Calculations on hexagonal CsVI$_3$ (space group P6$_3$/mmc) with HSE06+D3 yield a calculated band gap of 3.6 eV.
Calculations on BeMn2Si2O7 (space group P21) with r2SCAN+U+rVV10 yield a calculated band gap of 3.3 eV.
With HSE06, we obtain for ZrO2 (space group C2/m) a calculated band gap of 6.0 eV. As measured, ZrO2 (P21/c) has a band gap of 5.3 eV.
Calculations on Hf6IrPbBi (space group P-6) with r²SCAN yield a calculated band gap of 0.0 eV.